HSE06 hybrid DFT predicts that InGaBN3 (space group #44) has a calculated minimum direct band gap of 2.277 eV.

DFT (PBEsol) predicts that rock salt strontium selenide (-1.5% isotropic strain within the (001) plane) has an energy difference ΔE with respect to the unstrained lattice of 5.442 meV atom⁻¹ and a mean in-plane stress σ∥ (positive = tensile) of -1.954 GPa.

PET-OMat-S (machine-learned potential) gives SbGa3P4 (space group I-42m) a lowest zone-center optical phonon frequency (negative if imaginary) of 73.97 1/cm.

r2SCAN meta-GGA predicts that intermetallic CuY (space group #221) has a cell volume per atom of 21 Å³/atom.

DFT (PBEsol) predicts that B2NAs (space group #115) (-1% isotropic strain within the (001) plane) has an elastic constant C44 of 205.6 GPa, an energy difference ΔE with respect to the unstrained lattice of 2.738 meV atom⁻¹, a mean in-plane stress σ∥ (positive = tensile) of -4.579 GPa, a Poisson's ratio (Voigt–Reuss–Hill average) of 0.179, a longitudinal wave speed cL in a polycrystal of 9.639 km/s and a vt (polycrystal) of 6.028 km/s.

DFT (PBE) gives ZnO (zinc(II) oxide) (space group #216) (+2.4% isotropic strain within the (001) plane) an energy difference ΔE with respect to the unstrained lattice of 4.187 meV atom⁻¹ and a mean in-plane stress σ∥ (positive = tensile) of 2.237 GPa.

MEAM (force field) predicts that hexagonal close-packed titanium (under 1.5 GPa) has a cell volume per atom of 17 Å³/atom. In experiments on Ti (P63/mmc) at ambient pressure, the volume is 17.66 Å³/atom (diffraction).

DFT (PBE) gives layered LiRhO2 (-3% (0001) biaxial strain, out-of-plane dimension fixed) a calculated minimum direct band gap of 1.351 eV.

r2SCAN meta-GGA gives fluorite-type LuH2 (space group Fm-3m) (+2.25% biaxial strain in the (001) plane, other dimensions held) an electron-phonon resistivity at 300 K of 16 μΩ-cm. Measurements on unstrained LuH2 (cubic fluorite, Fm-3m) find a resistivity of 9.3 μΩ cm (295 K, four-probe resistivity).

GW (G₀W₀@PBE) predicts that BeZnS2 (beryllium zinc sulfide) (space group #156) (-3% isotropic strain within the (0001) plane) has a calculated minimum direct band gap of 4.364 eV.

r2SCAN meta-GGA predicts that LuRu2Si2 (lutetium ruthenium silicide) (space group #139) has a heat of formation of -0.9 eV atom⁻¹.

PBE+SOC gives intermetallic TiIr3 (space group #139) an electronic density of states near the Fermi level (within about 0.2 eV) of 0.760 states/eV per atom and a Fermi velocity averaged over the Fermi surface of 3.464 10⁵ m/s.

PET-OMAD-S (machine-learned potential) gives B2 YAu (space group #221) a bulk modulus K of 89 GPa.

DFT (PBEsol) predicts that HfTaNb2N4 (hafnium tantalum niobium nitride) (space group #187) has a cell length a of 2.987 angstrom, a length of lattice vector c of 11.03 angstrom, a volumetric mass density of 11.72 g/cm³ and an average nearest-neighbor distance ⟨dNN⟩ of 2.193 angstrom.

r2SCAN meta-GGA gives NbAlC (space group P4/nmm) a c-axis resistivity scaling figure of merit (ρ0λ) of 13.72 10⁻¹⁶ Ω m².

WC gives NbRuNiSi2 (niobium ruthenium nickel silicide) (space group #119) an electronic density of states near the Fermi level (within about 0.2 eV) of 0.546 states/eV per atom.